Simulation summary

compound & symmetry & case & measured & functional & result \\
\hline
CsSrAsTe$_{3}$ & P2$_{1}$/c, No. 14 & - & - & HSE06 & theoretical lowest direct bandgap 1.68 eV \\
Ca$_{8}$N$_{5}$ & F$\bar{4}$3m, No. 216 & - & - & r²SCAN+rVV10 & crystal density 2.47 g/cm³; decomposition energy (negative if stable) 47 meV per atom; atomization energy per atom 4.14 eV atom⁻¹; density of states at the Fermi energy 0.02 per eV per atom \\
Al$_{15}$Sn$_{8}$NbO$_{32}$ & P1, No. 1 & - & - & r2SCAN & E$_{form}$ -2.61 eV atom⁻¹ \\
TiAl31Bi16Sb16 & C2 & - & - & r²SCAN+rVV10 & E$_{form}$ -0.09 eV atom⁻¹ \\
Ta$_{6}$CN$_{2}$ & P$\bar{3}$1m, No. 162 & Ge in an interstitial position (Ge$_{\mathrm{i}}$) & - & r2SCAN & Ge–host binding energy for a single guest atom -5.19 eV; ΔV$_{rel}$(Ge_i) 17.8 Å³; Ge-induced change in net cell magnetic moment (one atom added) 0.00 μ_B \\
Sr$_{2}$MnCl$_{6}$ & P2$_{1}$/c, No. 14 & - & - & r²SCAN+U+rVV10 & crystal density 3.26 g/cm³; decomposition energy (negative if stable) 3 meV per atom \\
Zr$_{2}$TiGeO$_{8}$ & P2, No. 3 & - & - & r2SCAN & net spin moment 0.00 μ_B/atom \\
NiTe & P4$_{2}$/m, No. 84 & - & NiTe (NiAs type, P63/mmc): formation enthalpy -37.6 kJ/mol (298 K) & r²SCAN+rVV10 & E$_{form}$ 0.00 eV atom⁻¹ \\
K2Cu3Ge5O14 & P-1 & - & - & r²SCAN+U & V/N 13.5 Å³/atom \\
(010)-oriented Mg$_{2}$ZnTe$_{3}$ surface & Cc, No. 9 & - & - & G₀W₀@r²SCAN, with the vacuum from r²SCAN & quasiparticle ionisation energy (IE) from G_0W_0 6.91 eV; G0W0 electron affinity 3.44 eV \\
monoclinic RbTaO$_{3}$ & - & - & - & HSE06 & theoretical lowest direct bandgap 5.27 eV \\
MgZrN$_{2}$ & I4$_{1}$/amd, No. 141 & - & - & LDA & K$_{0}$ 209 GPa \\
K$_{3}$MnCrO$_{8}$ & R3m, No. 160 & - & - & r2SCAN & E$_{form}$ -1.88 eV atom⁻¹ \\
Bi$_{2}$CuFeO$_{6}$ & P2$_{1}$/c, No. 14 & - & - & r²SCAN+U & net spin moment 0.30 μ_B/atom \\
Sr$_{2}$As & I4/mmm, No. 139 & - & - & r2SCAN & net spin moment 0.00 μ_B/atom \\
Sr3Pd2Sb3 & Cmcm & - & - & r2SCAN & crystal density 6.42 g/cm³; decomposition energy (negative if stable) 25 meV per atom; atomization energy per atom 3.68 eV atom⁻¹; density of states at the Fermi energy 0.29 per eV per atom \\
(10$\bar{1}$0)-oriented Tm$_{5}$MgIn$_{3}$ surface & P6$_{3}$/mcm, No. 193 & - & - & RPBE & RPBE-calculated hydrogen adsorption energy ΔE_H* -1.10 eV; adsorption energy of OH calculated with the RPBE functional -2.63 eV; E$_{ads}$(H) − E$_{ads}$(OH) (RPBE) 1.53 eV \\
PuIn$_{3}$ & Pm$\bar{3}$m, No. 221 & - & - & r2SCAN & net spin moment 0.00 μ_B/atom \\
cubic Laves phase LaAl2 & Fd-3m & (211) surface & - & r2SCAN & work function φ 3.30 eV \\
W$_{5}$Pt$_{3}$ & Cmmm, No. 65 & - & - & r2SCAN & V/N 15.4 Å³/atom \\
Cu & Fm-3m & - & volume 11.81 Å³/atom (diffraction) & r2SCAN & V/N 11.4 Å³/atom \\
RaMg$_{7}$Zn$_{24}$O$_{32}$ & P1, No. 1 & - & - & r²SCANh & net spin moment 0.00 μ_B/atom \\
KZnAsO$_{4}$ & I$\bar{4}$, No. 82 & - & - & r²SCAN+rVV10 & K$_{0}$ 50 GPa \\
Mo3N2 & Immm & - & - & r2SCAN & V/N 11.1 Å³/atom \\